Computed values

Q: What does DFT-LDA give for a (010) slab of CrTaN2 (space group Cm) (6.2 Å film) (remark: not the ground state)?
A: The D(E) averaged from about 0.2 eV below to about 0.2 eV above E_F is 0.580 states/eV per atom, the spin polarization ratio near the Fermi energy is -4.18 % and the largest local spin magnetic moment μ_spin is 1.838 Bohr magnetons.

Task: estimate the DFT (PBE) result for the (010) surface of FeB-type TiSi (space group Pnma) (5.4 Å film).
Answer: D(E) averaged from about 0.2 eV below to about 0.2 eV above E_F 0.600 states/eV per atom

Q: What does DFT (PBE) give for a (11-20) slab of CoPd (space group R-3m) (6.7 Å film)?
A: The D(E) averaged from about 0.2 eV below to about 0.2 eV above E_F is 1.340 states/eV per atom, the spin polarization ratio near the Fermi energy is -66.60 % and the largest local spin magnetic moment μ_spin is 2.011 Bohr magnetons.

Q: What does DFT (PBE) give for a (010) slab of MoPt2-type VPt2 (space group Immm) (5.7 Å film)?
A: The D(E) averaged from about 0.2 eV below to about 0.2 eV above E_F is 1.491 states/eV per atom.

Q: What does DFT (PBE) give for the (110) surface of V2RuFe (space group P4/mmm) (6.2 Å film) (remark: doubtful)?
A: The D(E) averaged from about 0.2 eV below to about 0.2 eV above E_F is 1.049 states/eV per atom, the spin polarization ratio near the Fermi energy is 7.45 % and the largest local spin magnetic moment μ_spin is 1.339 Bohr magnetons.

Task: estimate the PBEsol+SOC result for the (11-20) surface of TaNbC2 (space group P-6m2) (5.5 Å film) (remark: doubtful).
Answer: D(E) averaged from about 0.2 eV below to about 0.2 eV above E_F 0.267 states/eV per atom

Task: estimate the r2SCAN meta-GGA result for L10 CoPt (space group P4/mmm).
Answer: D(E) averaged from about 0.2 eV below to about 0.2 eV above E_F 0.775 states/eV per atom, Fermi-surface average of v_F 4.482 10⁵ m/s, spin polarization ratio near the Fermi energy -62.58 % and largest local spin magnetic moment μ_spin 2.202 Bohr magnetons
As measured, it has an ordered moment of 1.7 μB (for Co, on a powder).

Q: What does DFT-LDA give for the (001) surface of bcc Fe (space group Im-3m) (18.4 Å film)?
A: The D(E) averaged from about 0.2 eV below to about 0.2 eV above E_F is 1.234 states/eV per atom, the spin polarization ratio near the Fermi energy is 8.20 % and the largest local spin magnetic moment μ_spin is 2.828 Bohr magnetons.

Q: What does DFT (PBEsol) give for a (001) slab of rock-salt InN (space group Fm-3m) (11.6 Å film) (remark: doubtful)?
A: The D(E) averaged from about 0.2 eV below to about 0.2 eV above E_F is 0.071 states/eV per atom.

Q: What does DFT (PBE) give for a (110) slab of HfZrCN (space group P4/mmm) (4.6 Å film) (remark: doubtful: the k-mesh, or the interpolation on it, may be too coarse)?
A: The D(E) averaged from about 0.2 eV below to about 0.2 eV above E_F is 0.305 states/eV per atom.

Q: What does r2SCAN+rVV10 give for eta-AuSn4 (space group Ccce)?
A: The D(E) averaged from about 0.2 eV below to about 0.2 eV above E_F is 0.411 states/eV per atom.

Q: What does DFT (PBEsol) give for a (11-20) slab of In2AlP2Sb (space group P-3m1) (7.6 Å film) (remark: doubtful)?
A: The D(E) averaged from about 0.2 eV below to about 0.2 eV above E_F is 0.233 states/eV per atom.

Task: estimate the r2SCAN meta-GGA result for a (11-20) slab of W2MoTaN4 (space group P3m1) (7.2 Å film).
Answer: D(E) averaged from about 0.2 eV below to about 0.2 eV above E_F 0.555 states/eV per atom

Task: estimate the DFT (PBE) result for the (110) surface of TiVGe2Si2 (space group F222) (8.4 Å film).
Answer: D(E) averaged from about 0.2 eV below to about 0.2 eV above E_F 0.787 states/eV per atom

Q: What does r2SCAN meta-GGA give for a (100) slab of ZrTa4C5 (space group C2/m) (9.1 Å film)?
A: The D(E) averaged from about 0.2 eV below to about 0.2 eV above E_F is 0.376 states/eV per atom.

Task: estimate the DFT-LDA result for Hf2VS3Te3 (space group Cm) (remark: doubtful).
Answer: D(E) averaged from about 0.2 eV below to about 0.2 eV above E_F 0.690 states/eV per atom